First-principles data

With TM, we obtain for Al (+3.38% shear deformation between [001] and [110]) a DOS within ~0.2 eV of E_F of 0.375 states/eV per atom, a Fermi-surface average of v_F of 14.49 10⁵ m/s, a direction-averaged ω_p of 12.16 eV, a mean ρ_0 × λ over crystal directions of 5.274 10⁻¹⁶ Ω m², a ΔE vs. the undeformed cell of 3.338 meV/atom and a shear stress σ_s of 2.300 GPa. Experiment gives unstrained Al (Fm-3m) a plasma energy of 15 eV and a product of resistivity and mean free path of 7.6 10⁻¹⁶ Ω m² (single crystal, by Fuchs' model, residual resistivity against thickness). With r²SCAN, we obtain for YC6 (R-3m) (keeping the CaC6 lattice) a DOS within ~0.2 eV of E_F of 0.217 states/eV per atom. Calculations on LaNi2As2 (I4/mmm) (-1.5% biaxial strain in the (001) plane) with HSE yield a DOS within ~0.2 eV of E_F of 0.283 states/eV per atom, a ΔE vs. the undeformed cell of 5.032 meV/atom and an average in-plane stress (tensile positive) of -3.160 GPa. Calculations on MgAgCu2 (P4/mmm) with r²SCAN yield a DOS within ~0.2 eV of E_F of 0.292 states/eV per atom, a Fermi-surface average of v_F of 11.15 10⁵ m/s, a direction-averaged ω_p of 8.825 eV, an in-plane Drude plasma frequency of 8.927 eV, an intraband plasma frequency ω_p (E ∥ c) of 8.618 eV and a mean ρ_0 × λ over crystal directions of 7.808 10⁻¹⁶ Ω m².